Simulation summary

LDA gives Mn<sub>5</sub>CdS (P4/mmm) a total magnetic moment per atom of 0.00 μB per atom.
PBE predicts that AgInV<sub>2</sub>O<sub>6</sub> (P4/mmm) (at a pressure of 8 GPa) (remark: doubtful) has a total magnetic moment per atom of 0.05 μB per atom.
PBEsol gives HfVSe<sub>4</sub> (Cmmm) a total magnetic moment per atom of 0.18 μB per atom.
MS2 predicts that Co<sub>2</sub>FeAl (Cmmm) (ordered Cmmm structure with 67% unlike-atom pairs) has a total magnetic moment per atom of 1.25 μB per atom. Experiment gives Co2FeAl (L2_1 Heusler, partly disordered, Fm-3m) a saturation moment per atom of 1.323 μB (SQUID magnetometry).
r²SCAN gives NaTl2FeF6 (Fm-3m) a total magnetic moment per atom of 0.50 μB per atom.
vdW-DF-cx gives RuRhPtNi (Pmmm) a total magnetic moment per atom of 0.13 μB per atom.
PBEsol predicts that a 2D sheet of TiVSe<sub>2</sub>Te<sub>2</sub> (isotropic in-plane strain of +1%) has a total magnetic moment per atom of 0.22 μB per atom.
r²SCAN gives Ti<sub>2</sub>CoCu (P4/mmm) ((100)-plane biaxial strain: +2%) (remark: doubtful) a total magnetic moment per atom of 0.01 μB per atom.